Computed values

SrGd$_2$FeS$_5$ [I4/mcm, No. 140] by PBE+U → calculated E$_g$ sampled on the k-grid (possibly larger than the full-zone gap, set to 0 when less than 0.1 eV) 0.00 eV
Mo$_2$TaS$_5$Se, sheet by SCAN (remark: doubtful: it includes the strain energy of another functional's geometry) → formation energy -0.98 eV atom⁻¹
SiCO$_4$ [Cmmm, No. 65], under 20 GPa by GW (G0W0 from PBE) → calculated energy band gap 3.75 eV
Ca$_2$Ti$_2$MnO$_8$ [C2/m, No. 12], ε$_{biax}$ = -1% in the (001) plane by GGA-PBEsol → largest single-site spin moment (m$_{max}$) 2.389 μ_B, strain energy 1.510 meV atom⁻¹, mean in-plane stress σ$_∥$ (positive = tensile) -2.073 GPa
LaYAl$_2$O$_6$ [R32, No. 155], ε$_{biax}$ = -2.4% in the (0001) plane by MACE-MPA-0 (machine-learned potential) → strain energy 17.99 meV atom⁻¹, mean in-plane stress σ$_∥$ (positive = tensile) -11.44 GPa
hafnium tin telluride (HfSnTe4), 2D form by WC → electron work function 5.19 eV
CuPt-ordered Ga2PAs [R3m] by GGA-PBEsol (remark: without LO-TO splitting) → highest-frequency Γ mode without LO–TO splitting 350 cm-1
SnSi$_4$Ge$_5$ [Imm2, No. 44] by LDA (remark: doubtful: the gap is so narrow that the bands may be inverted) → average electron effective mass 0.26 mₑ
antiperovskite La$_3$InN, -3% biaxial (001) strain at constant perpendicular cell length by r²SCAN → average nearest-neighbor distance 2.714 Å, smallest first-neighbour distance of indium 3.524 Å, longest In–X distance (X = first-shell neighbor) 3.579 Å
Pt2CoNiSi4 [Pm] by MACE-MPA-0 (machine-learned potential) → formation energy -0.60 eV atom⁻¹
YAlS$_3$ [Pm-3m, No. 221], under 2.5 GPa by GGA-PBEsol → volume per atom 18.7 Å3/atom
Cs$_2$Ge$_2$Cl$_3$Br$_3$ [P-4m2, No. 115] by PET-OMAD-S (machine-learned potential) (remark: without LO-TO splitting) → highest-frequency Γ mode without LO–TO splitting 190 cm-1
PbSe, sheet by MACE-MPA-0 (machine-learned potential) → lowest optical-branch frequency at the BZ center (negative for an imaginary mode) 32.33 cm-1
zinc-blende SnGe by r²SCAN (remark: without LO-TO splitting) → highest-frequency Γ mode without LO–TO splitting 238 cm-1
TiMoN [I-4m2] by GGA-PBEsol → density of states N(E) averaged over approximately E$_F$ ± 0.2 eV 0.568 states/eV per atom
Rb4TiPtH12 [P-3m1] by GGA-PBEsol → formation energy -0.20 eV atom⁻¹
Zn$_3$SSe$_2$ [I-4m2, No. 119], uniaxial [001] strain of -2% by MACE-MPA-0 (machine-learned potential) → strain energy 1.234 meV atom⁻¹, axial stress under uniaxial loading (tensile positive) -0.855 GPa
SnSiO$_4$ [Cmmm, No. 65] by WC → directionally averaged hole effective mass (harmonic mean) 1.364 mₑ
rhombohedral ordered Al0.5In0.5GaO3 [R3] by GGA-PBEsol → ρ 6.215 g/cm³, average nearest-neighbor distance 1.932 Å, lattice parameter a 5.069 Å, unit-cell edge length c 13.59 Å, average distance from the Al site to its 6 nearest neighbors 1.932 Å
In$_2$PAs [Cm, No. 8] by r²SCAN → calculated minimum direct band gap 0.520 eV
PbNbO$_3$ [Pm-3m, No. 221], ε$_{biax}$ = -3.6% in the (001) plane by GGA-PBEsol → density of states N(E) averaged over approximately E$_F$ ± 0.2 eV 0.372 states/eV per atom, strain energy 45.56 meV atom⁻¹, mean in-plane stress σ$_∥$ (positive = tensile) -16.76 GPa
Mg2CdZn2O5 [R3m] by GGA-PBE → volume per atom 13.1 Å3/atom
BaFe$_2$ZrO$_6$ [P4/mmm, No. 123] by rigid-ion Morse (force field) (remark: without LO-TO splitting) → highest-frequency Γ mode without LO–TO splitting 881 cm-1
bismuth telluride (Bi$_2$Te$_3$) [R-3m, No. 166] by PBE+D3(BJ) → volume per atom 33.4 Å3/atom; vs experimental value: volume = 33.87 Å³/atom (diffraction)
tungsten digermanide (WGe$_2$) [I4/mmm, No. 139] by GGA-PBEsol → volume per atom 14.9 Å3/atom
niobium (Nb) by LAK → volume per atom 19.3 Å3/atom; vs experimental value: volume = 18.07 Å³/atom (diffraction)
Ga$_5$InN$_6$ [P3m1, No. 156], ε$_{biax}$ = -1% in the (0001) plane by GGA-PBE → volume per atom 12.3 Å3/atom
LaPd$_2$Sb$_2$ [P4/nmm, No. 129], ε$_{biax}$ = +1% in the (100) plane by optB88-vdW → density of states N(E) averaged over approximately E$_F$ ± 0.2 eV 0.401 states/eV per atom, strain energy 0.851 meV atom⁻¹, mean in-plane stress σ$_∥$ (positive = tensile) 0.665 GPa
TiAgAl [P3m1, No. 156], lattice fixed to that of TiCuAl by MACE-MPA-0 (machine-learned potential) → elastic stiffness constant C$_{44}$ 54.09 GPa, VRH Poisson's ratio 0.411, isotropic aggregate V$_P$ 5.609 km/s, transverse acoustic velocity v$_T$ in polycrystalline form 2.178 km/s, Θ$_D$ (elastic) 297.7 K
WMoSe$_2$Te$_2$ [P3m1, No. 156], ε$_{biax}$ = -0.5% in the (0001) plane by LDA → calculated energy band gap 0.59 eV
PtNi$_2$GeSi$_2$ [Pm, No. 6] by AM05 → density of states N(E) averaged over approximately E$_F$ ± 0.4 eV 0.285 states/eV per atom
Sb$_2$SeTe$_2$, sheet, biaxial in-plane strain ε = -0.5% by GGA-PBEsol (remark: doubtful) → ionisation energy 5.43 eV